Simulation summary

Q: What does r²SCAN give for Al3Si3O3N5 (P-6)?
A: The cell volume per atom is 11.0 Å3/atom.

Task: estimate the GGA-PBE result for sodium yttrium sulfide (R-3m) (compare: mixture).
Answer: volume per atom (PBE) 22.97 Å3/atom and formation energy ΔEf at the Perdew–Burke–Ernzerhof level -1.879 eV atom⁻¹
Experiment gives it a volume of 22.49 Å³/atom (302 K, diffraction).

Task: estimate the HSEsol result for ordered InBr0.5Cl0.5 (Amm2).
Answer: calculated Eg (direct) 1.63 eV, ρ 4.82 g/cm3 and decomposition energy (negative if stable) 11 meV/atom

Q: What does r2SCAN+rVV10 give for cobalt dioxide (R-3m)?
A: The ρ is 5.15 g/cm3, the decomposition energy (negative if stable) is 120 meV/atom and the cohesive energy is 4.61 eV atom⁻¹.

Task: estimate the GGA-PBE result for 24R-silicon carbide.
Answer: formation energy from the elements -0.20 eV atom⁻¹
As measured, SiC (phase not stated) has a formation enthalpy of -66.2 kJ/mol (298 K).

Q: What does r2SCAN+U+rVV10 give for CdI2-type titanium dichloride?
A: The exfoliation energy (E_exf) is 12.5 meV Å⁻².

Q: What does r2SCAN+rVV10 give for Pt2ZrS6 (P-31m)?
A: The formation energy from the elements is -0.80 eV atom⁻¹.

Q: What does r²SCAN give for half-Heusler NiZnSb?
A: The incompressibility is 112 GPa.

Q: What does HSE give for Cs3AuO3 (C2/m)?
A: The calculated Eg (direct) is 3.39 eV, the ρ is 6.27 g/cm3 and the decomposition energy (negative if stable) is 37 meV/atom.

Task: estimate the r²SCAN result for yttrium hexaboride (Pm-3m).
Answer: incompressibility 180 GPa
Experiment gives it a bulk modulus of 165.9 GPa (cubic CaB6-type, 300 K, synchrotron X-ray diffraction in diamond anvil cell).

Task: estimate the r²SCAN result for MgTl3 (Pm-3m).
Answer: cell volume per atom 27.1 Å3/atom

Q: What does r²SCAN give for TlAuF4 (P31)?
A: The net magnetization is 0.00 μB per atom.

Q: What does GGA-PBE give for ScTaCo2Sb2 (R3m)?
A: The cell volume per atom is 18.1 Å3/atom.

Task: estimate the r²SCAN result for Ni2ZnP (Pmn21) (no spin).
Answer: ρ 7.29 g/cm3, cohesive energy 3.90 eV atom⁻¹ and density of states at the Fermi level 0.34 per eV per atom

Task: estimate the r2SCAN+rVV10 result for NaBSe2 (I-4).
Answer: net magnetization 0.00 μB per atom

Q: What does optB86b-vdW give for BaSn2Cl6 (C2/m)?
A: The cell volume per atom is 29.7 Å3/atom.

Q: What does r²SCAN give for MoTc2Ga2Ge4 (I4/mmm) (no spin)?
A: The formation energy from the elements is -0.20 eV atom⁻¹.

Q: What does GGA-PBE give for Nb3Mn3Ge2Sb (P-62m)?
A: The cell volume per atom is 15.9 Å3/atom.

Q: What does HSE give for RbLu2AuO4 (P-3m1)?
A: The calculated energy gap is 3.62 eV.

Task: estimate the HSE result for Sr2HgSn (Fm-3m).
Answer: calculated energy gap 0.51 eV

Task: estimate the HSE result for CsScCl3 (P63/mmc).
Answer: calculated Eg (direct) 0.93 eV

Task: estimate the r2SCAN+rVV10 result for Tl2Bi2MnSe5 (R-3m).
Answer: formation energy from the elements -0.51 eV atom⁻¹

Task: estimate the r²SCAN result for Y2Te3 (Fddd).
Answer: incompressibility 33 GPa

Q: What does r2SCAN+rVV10 give for Cs2ThCl6 (Cmcm)?
A: The net magnetization is 0.00 μB per atom.

Q: What does r2SCAN+rVV10 give for CeOBr2 (P63/mmc)?
A: The cell volume per atom is 23.5 Å3/atom.

Task: estimate the r2SCAN+rVV10 result for BiAuSCl2 (Cmcm).
Answer: cell volume per atom 23.9 Å3/atom

Q: What does r2SCAN+rVV10 give for LiBaAs (P-6m2)?
A: The calculated Eg (direct) is 0.95 eV.

Task: estimate the HSE result for ordered MnSe0.4S0.6 (R-3m).
Answer: calculated energy gap 2.33 eV

Q: What does r2SCAN+rVV10 give for manganese tribromide (R3)?
A: The ρ is 4.51 g/cm3, the decomposition energy (negative if stable) is -7 meV/atom and the cohesive energy is 2.90 eV atom⁻¹.

Task: estimate the r2SCAN+rVV10 result for CaHfO2(OH)2 (Pnc2) (no spin).
Answer: cell volume per atom 10.4 Å3/atom

Task: estimate the r2SCAN+rVV10 result for KAuTl4Se2 (I4/mcm).
Answer: cell volume per atom 28.3 Å3/atom

Task: estimate the HSE result for NaCu2InI6 (Cm).
Answer: calculated energy gap 0.41 eV